Simulation summary

formula & space group & case & measured & method & remark & result \\
\hline
Hf2S & P63/mmc & +2.4% uniaxial strain along [11-20] & - & r²SCAN & - & electronic density of states near the Fermi level (within about 0.2 eV) 0.394 states/eV per atom; strain energy Es 5.385 meV per atom; uniaxial stress (tension positive) 3.635 GPa \\
HfMoGe & Pnma & +1% biaxial strain in the (010) plane, other dimensions held & - & SevenNet-0 (machine-learned potential) & - & strain energy Es 4.082 meV per atom; mean in-plane stress (negative in compression) 3.667 GPa \\
magnesium germanium nitride & R-3m & -1% axial strain in the [11-20] direction & - & GGA-PBEsol & without LO-TO splitting & highest-frequency Γ mode without LO–TO splitting 677 1/cm \\
YZrPb & P4/nmm & - & - & optB88-vdW & - & lowest zone-centre optic mode frequency (negative when imaginary) 55.52 1/cm \\
In2Al5As4P3 & R3m & +1% biaxial strain in the (0001) plane & - & r2SCAN+D4 & - & average ε∞ 8.564; polarization-averaged long-wavelength refractive index 2.926 \\
YB₂C₂ & I4/mcm & - & YB2C2 (P4/mbm): electron–phonon coupling constant 0.4 (polycrystal, by McMillan's formula, McMillan formula with Tc = 1.0 K) & r²SCAN & - & phonon-induced electrical resistivity parallel to the basal plane at 300 K 13.97 uOhm cm; phonon-limited resistivity along the c axis at 300 K 17.09 uOhm cm; λ 0.489; mean free path of electrons at 300 K 10.45 nm \\
CdHg2Zn2S5 & I-4m2 & - & - & DFT-LDA & - & calculated min. direct gap 0.319 eV \\
Sr2ZnO3 & Pnma & - & - & MACE-MPA-0 (machine-learned potential) & - & ΔHf -2.43 eV/atom \\
BaHfBi₂ & R-3m & biaxial ε∥ = -1%, (0001) plane & - & r²SCAN & - & electronic density of states near the Fermi level (within about 0.2 eV) 0.191 states/eV per atom; Fermi velocity averaged over the Fermi surface 5.715 10⁵ m/s; strain energy Es 1.535 meV per atom; mean in-plane stress (negative in compression) -0.730 GPa \\
SrCo₂As₂ & I4/mmm & - & - & SCAN & - & magnetic moment per atom 0.25 μ_B/atom \\
CN2OS2 & P212121 & - & - & MVS & doubtful & directionally averaged hole effective mass (harmonic mean) 5.737 mₑ \\
chalcopyrite-type LiPN₂ & - & - & - & HSE06@PBE & - & calculated electronic band gap 5.11 eV \\